Crystal  Space group  Case  Method  Remark  Result  lab value
RbBaHgBi  F-43m, No. 216  -  DFT (PBEsol)  without LO-TO splitting  top zone-centre optical mode 89 cm⁻¹  -
Ca₃SiO  Imma, No. 74  sulfur-on-silicon substitution (S_Si), 1 in 6  optPBE-vdW  -  theoretical largest Eg near the Fermi energy 0.423 eV; theoretical ε(lowest unoccupied) − ε(highest occupied) 0.000 eV  undoped Ca3SiO (Imma): band gap = 0.87 eV (powder, diffuse reflectance)
Mo2V2S7Se  P3m1  neutral Mo-on-V antisite (next to 6 S), 36-atom cell  r2SCAN+rVV10  -  near-Fermi-level density of states (DOS, window half-width ≈ 0.4 eV) 0.182 states/eV per atom; spin polarization near the Fermi level -41.40 %; total spin moment ms of the cell 4.393 μ_B; largest atomic spin magnetic moment 0.950 μ_B  -
WTi₃O₈  Immm, No. 71  neutral missing oxygen atom (V_O) (site 1 of 3), 36-atom cell  rMS-RPBEl  -  near-Fermi-level density of states (DOS, window half-width ≈ 0.4 eV) 0.396 states/eV per atom; spin polarization near the Fermi level 46.07 %; total spin moment ms of the cell 5.97 μ_B; largest atomic spin magnetic moment 1.122 μ_B  -
La6Ir2CoAu  R3  Pd substituting for Au, 1 in 4  PET-MAD-S 1.6 (machine-learned potential)  -  ΔE_sub 0.05 eV  -
RhPSe(0 0 1) slab  P2₁3, No. 198  11.6 Å film  HSE12  -  electron affinity 4.69 eV  -
ScPt₃Al₂(10-10) slab  P6₃/mmc, No. 194  3.7 Å film  DFT (PBEsol)  -  near-Fermi-level density of states (DOS, window half-width ≈ 0.2 eV) 0.584 states/eV per atom  -
CaTi₂O₄  Cmcm, No. 63  -  HISS  -  near-Fermi-level density of states (DOS, window half-width ≈ 0.4 eV) 0.071 states/eV per atom  -
Hf₂Zr₃S₇Se₃  Cm, No. 8  -  SevenNet-0+D3(BJ) (machine-learned potential)  -  G_Hill 22.86 GPa; isotropic Young's modulus in the Voigt–Reuss–Hill (VRH) scheme 57.76 GPa; νH 0.264  -
BeZn₃Se₄(11-20) slab  R3m, No. 160  7.8 Å film  HISS  -  theoretical energy gap 3.63 eV  -
Sr₂CN₂F₂(10-11) slab  P-3m1, No. 164  9.6 Å film  DFT (PBEsol)  -  ionization energy 4.75 eV  -
SbVO₄  I4₁md, No. 109  neutral missing oxygen atom (Va_O) (next to 1 Sb and 2 V), 24-atom cell  r2SCAN-L  -  theoretical ε(lowest unoccupied) − ε(highest occupied) 0.073 eV  -
IrPt₈(0 0 1) slab  I4/mmm, No. 139  5.8 Å film  r2SCAN+SOC  -  work function 5.64 eV  -
Si₃C₂Ge  P1, No. 1  indium-on-silicon substitution (In_Si) (site 1 of 6), 1 in 12  DFT (PBEsol)  doubtful: two programs disagree under PBEsol  ΔE_sub 2.08 eV  -
PdNi₄Cu₄  I4/mmm, No. 139  -  r2SCAN+rVV10  -  near-Fermi-level density of states (DOS, window half-width ≈ 0.2 eV) 0.760 states/eV per atom; spin polarization near the Fermi level -55.87 %; largest atomic spin magnetic moment 0.572 μ_B  -
H2MnAsO5  C2/c  neutral As vacancy, 36-atom cell, from the pure elements  DFT (PBEsol)  not the ground state  E_form 6.79 eV  -
BaPbHgO2Br2  Cm  (010) surface, 6.2 Å film  HSE06 hybrid DFT  -  ⟨dNN⟩ 2.427 Å; vertical distance between the film's topmost and bottommost nuclei 6.241 Å; smallest interatomic separation 1.966 Å  -
Co₂Ni₃(1 1 0) slab  I4/mmm, No. 139  3.4 Å film  HSE06 hybrid DFT  doubtful: it includes the strain energy of another functional's geometry  surface energy per unit area 1.69 J/m2  -
BaPtZn  P6₃/mmc, No. 194  -  optPBE-vdW  doubtful: it includes the strain energy of another functional's geometry  enthalpy of formation -0.76 eV per atom  -
Sr₂Pd₃  C2/c, No. 15  tantalum-on-strontium substitution (Ta_Sr), 1 in 12  r2SCAN meta-GGA  -  unit-cell parameter a 5.494 Å; lattice parameter b 10.14 Å; lattice parameter c 8.249 Å; mean distance between the dopant and its 15 nearest neighbours 3.291 Å; volume change per atom -2.010 %  -
Fe₃Al₂B₂(1 1 0) slab  Cmmm, No. 65  8.5 Å film  optB88-vdW  -  work function 4.63 eV  -
hexagonal LaBr3  P63/m  Se substituting for Br, 1 in 18  DFT (PBEsol)  -  theoretical largest Eg near the Fermi energy 2.202 eV; theoretical ε(lowest unoccupied) − ε(highest occupied) 0.400 eV  undoped LaBr3 (P63/m): band gap = 5.9 eV
PdZrWSe₆  -  arsenic-on-selenium substitution (As_Se) (site 4 of 6) in a sheet, 1 in 18  HSE06 hybrid DFT  doubtful  work function 5.46 eV  -
brookite (titanium(IV) oxide)  -  (0 1 0)-oriented surface, 13.8 Å film  BLYP  doubtful: it includes the strain energy of another functional's geometry  surface energy per unit area 0.86 J/m2  TiO2 (brookite, Pbca): mean surface energy = 1 J/m² (calorimetry)